HSE06 hybrid DFT gives a substitutional As dopant in a sheet of C (1 in 32) (remark: doubtful) an electron affinity of 3.85 eV.
DFT (PBEsol) predicts that a neutral Sc vacancy (site 1 of 2) in monoclinic Sc₂GaAl₃N₆ (space group Cm) (36-atom cell) has a largest spin moment on one atom of 0.486 μB.
DFT (PBE) gives neutral C at an interstitial site in C11b FeAl₂ (27-atom cell, from the pure elements) (remark: doubtful: it includes the strain energy of another functional's geometry) a formation energy of 2.80 eV.
PET-OMat-S (machine-learned potential) predicts that cubic Cd₇Ag (space group Fm-3m) has an energy of mixing from Cd and Ag in the Fm-3m structure of -6.730 meV/atom and a Poisson's ratio (Hill average) of 0.470.
DFT (PBE) gives the (110) surface of zinc-blende ZnSe (space group F-43m) (6.1 Å film) a surface energy of 0.35 J/m². When it is measured, the surface energy is 0.6 J/m² ((110) face, fracture energy, fracture experiments).
PBE+D3(BJ) gives hexagonal VS₂ (space group P6₃/mmc) a formation energy of -0.99 eV per atom.
DFT (PBE) predicts that the (10-10) surface of wurtzite SiGe (space group P63mc) (10.2 Å film, hydrogen-capped) has an ionization potential of 4.42 eV.
HSE06 hybrid DFT predicts that a neutral O vacancy (site 4 of 5) in a sheet of Nb₂O₅ (28-atom cell) (remark: doubtful) has a net spin moment of the cell of 2 μB.
DFT (PBEsol) gives antiferrodistortive SrTiO₃ a lattice constant a of 5.489 Å, a lattice constant c of 7.814 Å, a density of 5.177 g/cm³, a mean distance to the nearest neighbour of 2.085 Å and a mean distance from Sr to its 12 nearest neighbours of 2.753 Å. As measured, it has a = 5.511, c = 7.796 Å (diffraction). As measured, SrTiO3 (perovskite, Pm-3m) has a density of 5.12 g/cm³ (from unit-cell volume).
DFT (PBE) predicts that rock-salt ZrC (space group Fm-3m) has a density of states within about 0.2 eV of the Fermi level of 0.153 states/eV per atom and a mean Fermi velocity of 5.624 10⁵ m/s.
DFT (PBE) gives a neutral Sn-on-Ge antisite in Mg2SnGeO6 (space group R3) (40-atom cell) a mean outward shift of the defect site's first shell of neighbours of 0.123 Å and a largest shift of a host atom of 0.163 Å.
rev-vdW-DF2 gives trigonal Ge₂Bi₂Se₅ (space group P-3m1) a volume of 26.1 Å³ per atom.
r2SCAN meta-GGA gives Cl replacing O in rhombohedral ScYO₃ (space group R3c) (16.7% Cl) a lattice constant a of 5.746 Å, a lattice constant c of 15.84 Å, a mean distance from the doped site to its 4 nearest neighbours of 2.693 Å and a change in volume per atom of 15.11 %.
HSE06@PBE gives a 2D sheet of trigonal ordered GaSe₀.₅S₀.₅ (space group P3m1) (1 layer) a calculated band gap of 3.13 eV.
rev-vdW-DF2 predicts that rhombohedral YCl (space group R-3m) has a volume of 27.5 Å³ per atom.
DFT (PBEsol) gives O replacing N in willemite-II Si₃N₄ (6.25% O) (remark: doubtful) a net spin moment of the cell of 0.282 μB and a largest spin moment on one atom of 0.011 μB.